First-principles data

Nb₂Ta₅N₇ (P6̄m2)
functional: DFT-r2SCAN
a-axis length: 2.941 angstrom
c: 20.18 angstrom

Bi₄BaO₆Br₂ (I4/mmm)
functional: r²SCAN+D3(BJ)
a-axis length: 3.965 angstrom
c: 32.48 angstrom

GaPt₂Zr₂ (C2/c)
functional: DFT-r2SCAN
a-axis length: 9.386 angstrom
b-axis lattice constant: 5.656 angstrom
c: 7.112 angstrom
D_calc: 11.88 g/cm³
mean distance to the closest neighbouring atom: 2.673 angstrom
lattice angle β of the conventional cell: 107.9 deg

ordered Nb₂W₂.₅Mo₀.₅ (P4/mmm), tantalum-for-niobium substitution (site 1 of 2), 25% Ta
functional: DFT-r2SCAN
a-axis length: 3.208 angstrom
c: 16.11 angstrom
⟨dNN⟩ (dopant site, 8-fold coordination): 2.793 angstrom
atomic volume change ΔΩ/Ω0: -0.026 %

T′-CuLa₂O₄, titanium-for-lanthanum substitution, 1 in 10
functional: DFT-PBEsol
a-axis length: 3.943 angstrom
c: 12.31 angstrom
⟨dNN⟩ (dopant site, 4-fold coordination): 1.899 angstrom
atomic volume change ΔΩ/Ω0: -2.457 %

Ir₃Sc₃Ge₂Si (P31m), platinum-for-iridium substitution, 1 in 9
functional: DFT-r2SCAN
a-axis length: 6.632 angstrom
c: 3.812 angstrom
⟨dNN⟩ (dopant site, 12-fold coordination): 2.838 angstrom
atomic volume change ΔΩ/Ω0: 0.433 %

Cs2TeI4 (I4/mmm)
functional: DFT-r2SCAN
a-axis length: 8.622 angstrom
c: 10.18 angstrom

Ge₂ZrF₈ (C2/m)
functional: rev-vdW-DF2
a-axis length: 9.597 angstrom
b-axis lattice constant: 7.365 angstrom
c: 5.114 angstrom
D_calc: 3.719 g/cm³
mean distance to the closest neighbouring atom: 1.980 angstrom
lattice angle β of the conventional cell: 106.3 deg

SnPb₅S₅Se (P3m1), bismuth-for-tin substitution, 1 in 4
functional: DFT-r2SCAN
a-axis length: 4.233 angstrom
c: 20.76 angstrom
⟨dNN⟩ (dopant site, 6-fold coordination): 2.917 angstrom
atomic volume change ΔΩ/Ω0: 0.154 %

Zn₃MgSTe₃ (Amm2)
functional: DFT-PBEsol
a-axis length: 4.229 angstrom
b-axis lattice constant: 8.477 angstrom
c: 11.99 angstrom
D_calc: 4.907 g/cm³
mean distance to the closest neighbouring atom: 2.531 angstrom
mean interatomic distance between zinc and its 4 nearest neighbouring atoms: 2.575 angstrom

AlB₄N₅ (Imm2)
functional: DFT-HSE06
a-axis length: 2.644 angstrom
b-axis lattice constant: 13.35 angstrom
c: 3.754 angstrom

ReMoTaSe₆, nanosheet
functional: DFT-HSE06
a-axis length: 3.310 angstrom
b-axis lattice constant: 17.15 angstrom
thickness between the outermost atoms: 3.359 angstrom

GeO₂ (Ima2), bismuth-for-germanium substitution, 1 in 12
functional: DFT-HSE06
a-axis length: 10.86 angstrom
b-axis lattice constant: 8.587 angstrom
c: 5.223 angstrom
⟨dNN⟩ (dopant site, 4-fold coordination): 2.082 angstrom
atomic volume change ΔΩ/Ω0: 2.420 %

MoNbCr₂N₄ (P3m1), carbon-for-nitrogen substitution (next to 3 Cr and 3 Nb), 1 in 16
functional: DFT-r2SCAN
a-axis length: 2.803 angstrom
c: 10.88 angstrom
⟨dNN⟩ (dopant site, 6-fold coordination): 2.133 angstrom
atomic volume change ΔΩ/Ω0: 0.273 %

ReSeTe (P1̄)
functional: HSE06+D3
a-axis length: 6.761 angstrom
b-axis lattice constant: 7.048 angstrom
c: 6.950 angstrom
D_calc: 9.386 g/cm³
mean distance to the closest neighbouring atom: 2.513 angstrom
average interlayer spacing: 6.732 angstrom

Ni₃PdCaB (P6/mmm)
functional: DFT-r2SCAN
a-axis length: 5.072 angstrom
c: 7.037 angstrom

Zr₃ScY₂N₆ (C2/m)
functional: DFT-r2SCAN
a-axis length: 5.701 angstrom
b-axis lattice constant: 9.876 angstrom
c: 5.737 angstrom

Zr8CN2 (C2/m)
functional: DFT-r2SCAN
a-axis length: 10.39 angstrom
b-axis lattice constant: 7.698 angstrom
c: 4.952 angstrom
D_calc: 6.457 g/cm³
mean distance to the closest neighbouring atom: 2.229 angstrom
lattice angle β of the conventional cell: 90.75 deg

Al₆PAs₄Sb (Pm), tellurium-for-antimony substitution, 1 in 4
functional: DFT-r2SCAN
a-axis length: 7.020 angstrom
b-axis lattice constant: 4.037 angstrom
c: 9.909 angstrom
⟨dNN⟩ (dopant site, 4-fold coordination): 2.681 angstrom
atomic volume change ΔΩ/Ω0: -0.314 %

La4GaSn3 (Pmm2), Zn substituting for Ga, 1 in 4
functional: DFT-r2SCAN
a-axis length: 4.416 angstrom
b-axis lattice constant: 4.792 angstrom
c: 11.88 angstrom
⟨dNN⟩ (dopant site, 2-fold coordination): 2.836 angstrom
atomic volume change ΔΩ/Ω0: 0.076 %

BaYBSe4 (P21/m), La substituting for Ba, 1 in 8
functional: DFT-r2SCAN
a-axis length: 6.509 angstrom
b-axis lattice constant: 6.690 angstrom
c: 8.492 angstrom
⟨dNN⟩ (dopant site, 8-fold coordination): 3.228 angstrom
atomic volume change ΔΩ/Ω0: -1.242 %

HfPbTl₂S₄ (C2/c)
functional: DFT-r2SCAN
a-axis length: 15.58 angstrom
b-axis lattice constant: 8.280 angstrom
c: 6.775 angstrom
measured: a = 15.47, b = 8.226, c = 6.71 Å (on the paper's own axes)

Pb3Ga3Ge2SbO14 (P321), Cu substituting for Pb, 1 in 6
functional: DFT-r2SCAN
a-axis length: 8.413 angstrom
c: 5.084 angstrom
atomic volume change ΔΩ/Ω0: -1.036 %

Ta₂YN₄ (Cmcm), arsenic-for-nitrogen substitution (next to 3 Ta and 2 Y), 1 in 24
functional: DFT-r2SCAN
a-axis length: 3.152 angstrom
b-axis lattice constant: 10.23 angstrom
c: 10.47 angstrom
⟨dNN⟩ (dopant site, 5-fold coordination): 2.514 angstrom
atomic volume change ΔΩ/Ω0: 3.288 %